Simulation summary

When beta-Ag₂Te (space group P2₁/c) is calculated with DFT-PBEsol, the volume is 22.9 A^3/atom. As measured, Ag2Te (P21/c) has a volume of 22.58 Å³/atom (295 K, diffraction).